Computed values

r²SCAN gives Ba2SrCaNi (space group P4/mmm) an atomic volume of 44.6 A^3/atom.
r²SCAN+U predicts that NpCsCl6 (space group R-3m, #166) has an atomic volume of 33.6 A^3/atom.
r²SCAN predicts that PuLaRb2O6 (space group Fm-3m, #225) has an atomic volume of 17.1 A^3/atom.
r²SCAN+rVV10 predicts that C12H24CdN10O10 (space group P-1, #2) has an atomic volume of 8.7 A^3/atom.
r²SCAN+rVV10 gives PuTl2RbCl8 (space group P2/m, #10) an atomic volume of 30.8 A^3/atom.
r²SCAN gives La2RuPt3Al4 (space group P-4m2) an atomic volume of 19.3 A^3/atom.
r²SCAN gives AgSe (space group P-1) an atomic volume of 23.3 A^3/atom.
r²SCAN predicts that Mg2AgTl3F9 (space group C2/m, #12) has an atomic volume of 14.5 A^3/atom.
r²SCAN+rVV10 predicts that C20H8N2S4 (space group P21, #4) has an atomic volume of 11.7 A^3/atom. In experiments on it, the volume is 12.16 Å³/atom (298 K, diffraction).
r²SCAN gives Co5Fe3 (space group R-3m, #166) an atomic volume of 11.3 A^3/atom.
r²SCAN predicts that Ag4Cu6F19 (space group I23) has an atomic volume of 13.1 A^3/atom.
r²SCAN gives Ba3PtAu2 (space group Cmmm) an atomic volume of 30.3 A^3/atom.
r²SCAN+rVV10 gives CsAu2SbSe4 (space group I222) an atomic volume of 32.4 A^3/atom.
r²SCAN+rVV10 gives SrK8Te6 (space group I-42m, #121) an atomic volume of 37.3 A^3/atom.
r²SCAN+rVV10 gives Rb2AgCuCl4 (space group Fddd) an atomic volume of 27.7 A^3/atom.
r²SCAN gives ScNa3Sb2S6 (space group C2/m, #12) an atomic volume of 21.9 A^3/atom.
r²SCAN predicts that Bi2Si2O7 (space group C2/m) has an atomic volume of 13.9 A^3/atom.
r²SCAN+U gives PtMnSbO6 (space group Pc, #7) an atomic volume of 11.0 A^3/atom.
r²SCAN+rVV10 predicts that OsAgKBr6 (space group P312, #149) has an atomic volume of 31.6 A^3/atom.
r²SCAN predicts that In2Pd3Mg (space group P-3m1, #164) has an atomic volume of 16.9 A^3/atom.
r²SCAN predicts that Ca5Si3F (space group I4/mcm, #140) has an atomic volume of 23.7 A^3/atom.
r²SCAN+rVV10 predicts that UTlSeS2 (space group Pmmn, #59) has an atomic volume of 26.2 A^3/atom.
r²SCAN+rVV10 predicts that C12H15NO5 (space group P21, #4) has an atomic volume of 8.2 A^3/atom.
r²SCAN gives SrCu3Si (space group P4/nmm) an atomic volume of 17.5 A^3/atom.
r²SCAN gives Ga2Rh6B (space group Fm-3m, #225) an atomic volume of 13.3 A^3/atom.
r²SCAN gives PdTaTiHf (space group P4mm, #99) an atomic volume of 17.6 A^3/atom.
r²SCAN gives Sn3Au5La2 (space group C2/c, #15) an atomic volume of 23.9 A^3/atom.
r²SCAN+rVV10 predicts that ZnGe2Br6 (space group C2/c) has an atomic volume of 29.9 A^3/atom.
r²SCAN predicts that Ti2SbP (space group R3m, #160) has an atomic volume of 18.1 A^3/atom.
r²SCAN+rVV10 predicts that PtRb2I4Cl2 (space group C2/m, #12) has an atomic volume of 34.9 A^3/atom.
r²SCAN gives RhCuS2 (space group P21/m, #11) an atomic volume of 18.0 A^3/atom.
r²SCAN+rVV10 gives ZrLa3Rb3Te8 (space group R-3m, #166) an atomic volume of 41.5 A^3/atom.